First-principles data

Au3 In1 O2 (No. 51)
functional: WC
DOS within ~0.4 eV of EF: 0.201 states/eV per atom

Cu3 Ir1 (No. 25)
functional: BLYP
DOS within ~0.2 eV of EF: 0.757 states/eV per atom
average Fermi velocity: 3.715 10⁵ m/s

B2 Hf1 Ti1 (No. 26), -1% uniaxial strain parallel to [100]
functional: rSCAN
calculated band gap: 0.0 eV

Al1 B5 N4 P2 (No. 8), P = 2 GPa
functional: rev-vdW-DF2
lattice parameter a: 14.46 Å
unit-cell parameter b: 2.800 Å
c-axis lattice parameter: 8.868 Å
D_calc: 2.344 g cm⁻³
average nearest-neighbor distance: 1.570 Å
distance from phosphorus to the closest atom in its first coordination shell: 1.773 Å

Ge2 O6 Ti1 Zr1 (No. 123)
functional: DFT (PBE)
mean atomic volume: 13 A^3/atom

Re1 Sn1 Te4 (No. 187), P = 3 GPa
functional: rVV10
spin polarization near EF: 2.55 %
largest local spin magnetic moment μ_spin: 0.171 μB

CsSb (F-43m)
functional: DFT-LDA
DOS within ~0.2 eV of EF: 4.777 states/eV per atom
average Fermi velocity: 0.865 10⁵ m/s
relative total energy (P212121 phase taken as zero): 1259 meV atom⁻¹

SnSb2Te4, sheet, +3% biaxial strain in its plane
functional: DFT-LDA
directionally averaged hole effective mass (harmonic mean): 0.391 m₀
energy relative to the unstrained structure: 12.04 meV atom⁻¹
avg. in-plane σ2D (tension > 0): 2.948 N/m

As1 Ga2 Sb1 (No. 8)
functional: DFT (PBEsol)
D_calc: 6.769 g cm⁻³
average nearest-neighbor distance: 2.652 Å
lattice parameter a: 5.943 Å
unit-cell parameter b: 5.318 Å
c-axis lattice parameter: 5.999 Å
conventional unit cell angle β: 119.6 degrees

Ag2Se (I4/mmm)
functional: MACE-MPA-0 (machine-learned potential)
remark: doubtful
E_form: -0.1 eV/atom
experimental value: Ag2Se (P212121): formation enthalpy = -9 kcal/mol (298 K)

Hf1 O4 Zr1 (No. 88), +0.5% uniaxial strain parallel to [001]
functional: DFT (PBE)
electron band mass: 0.88 m₀

Cd1 N2 Si1 (No. 160)
functional: r2SCAN meta-GGA
remark: doubtful: it includes the strain energy of another functional's geometry
E_form: -0.2 eV/atom

RbZn4As3 (P4/mmm), -0.75% biaxial strain in the (001) plane
functional: PET-OMat-S (machine-learned potential)
remark: without LO-TO splitting
ω_max(Γ): 213 cm^-1

Fe2 Hf1 Mg1 Pt2 (No. 44)
functional: DFT (PBE)
DOS within ~0.2 eV of EF: 0.726 states/eV per atom
spin polarization near EF: -29.98 %
largest local spin magnetic moment μ_spin: 2.427 μB

SiO2 (P6222), +1% biaxial strain in the (0001) plane
functional: non-SCC DFTB (tight binding)
remark: without LO-TO splitting
ω_max(Γ): 1202 cm^-1
experimental value: unstrained SiO2 (P42/mnm): highest zone-centre phonon = 966.2 cm⁻¹ (Raman)

cubic perovskite KTaO3
functional: DFT-LDA
mean atomic volume: 12 A^3/atom
experimental value: volume = 12.69 Å³/atom (298 K, diffraction)

Bi1 Cl3 (No. 221), (001) plane strained biaxially by +1%
functional: DFT (PBEsol)
D_calc: 3.317 g cm⁻³
average nearest-neighbor distance: 2.697 Å
distance from chlorine to the closest atom in its first coordination shell: 2.682 Å
largest Cl–ligand distance in the first coordination shell: 2.712 Å
out-of-plane strain ε⊥ for the (001) orientation: -0.121 %
experimental value: unstrained Bi1 Cl3 (Pna21): density = 4.75 g/cm³ (given as specific gravity)

α-WO3 (No. 129)
functional: DFT (PBEsol)
elastic modulus C33: 240.0 GPa
elastic modulus C44: 60.79 GPa
Poisson's ratio (Voigt–Reuss–Hill average): 0.273
isotropic aggregate VP: 6.811 km s⁻¹
polycrystalline shear wave velocity: 3.805 km s⁻¹
Debye temperature ΘD from the average sound velocity: 524.1 K
experimental value: WO3 (phase not stated): Debye temperature = 380 K (1 to 55 K, calorimetric, heat capacity)

A15 V3Pt (Pm-3n)
functional: DFT (PBEsol)
mean atomic volume: 13 A^3/atom
experimental value: volume = 13.95 Å³/atom (diffraction)

Al3P2As (P3m1), +0.5% uniaxial strain along [0001]
functional: DFT (PBEsol)
calculated band gap: 1.2 eV

B2 CoAl (Pm-3m), on the lattice of CoGa
functional: MACE-MPA-0 (machine-learned potential)
remark: without LO-TO splitting
ω_max(Γ): 263 cm^-1

CdZnTe2 (P-4m2)
functional: PBEsol+D3(BJ)
electron band mass: 0.08 m₀

Al8 N1 P7 (No. 160)
functional: DFT (PBE)
mean atomic volume: 20 A^3/atom

Mn1 Te1 (No. 194), (0001) plane strained biaxially by +3.6%
functional: DFT (PBEsol)
average Fermi velocity: 3.099 10⁵ m/s
largest local spin magnetic moment μ_spin: 3.691 μB
energy relative to the unstrained structure: 10.38 meV atom⁻¹
mean in-plane stress σ∥ (positive = tensile): 2.433 GPa
experimental value: Mn1 Te1 (P63/mmc): ordered moment = 4.62 μB (for Mn, at 2 K, by neutron diffraction, on a single crystal)

rocksalt MgSe (No. 225)
functional: DFT (PBEsol)
electron band mass: 0.28 m₀

FeAs2 (Pnnm)
functional: GW (G0W0 from PBEsol)
calculated smallest valence-to-conduction band gap at the same k-point: 0.642 eV

TiZrMo4N6 (P3m1)
functional: MACE-MPA-0 (machine-learned potential)
polycrystalline shear modulus in the Voigt-Reuss-Hill approximation: 156.9 GPa
aggregate Young's modulus Y (VRH): 405.5 GPa
elastic modulus C11: 510.7 GPa
elastic modulus C12: 206.4 GPa
elastic modulus C13: 216.2 GPa
elastic modulus C33: 644.0 GPa

ZnGeN2 (P21/c)
functional: DFT (PBEsol)
E_form: -0.2 eV/atom

RuNiAl4 (R-3m)
functional: MACE-MPA-0 (machine-learned potential)
bulk elastic modulus: 110 GPa

N2 O3 Zr3 (No. 36), (001) plane strained biaxially by +1.5%
functional: DFT (PBEsol)
lattice parameter a: 4.012 Å
unit-cell parameter b: 10.85 Å
c-axis lattice parameter: 10.61 Å
D_calc: 5.033 g cm⁻³
average nearest-neighbor distance: 2.087 Å
distance from zirconium to the closest atom in its first coordination shell: 2.041 Å

CaV4O8 (R-3m)
functional: DFT (PBE)
largest local spin magnetic moment μ_spin: 1.215 μB

As1 Ga1 In3 P3 (No. 25), (001)-plane biaxial strain: +2.4%, cell clamped out of plane
functional: HSE06@PBE
calculated band gap: 0.9 eV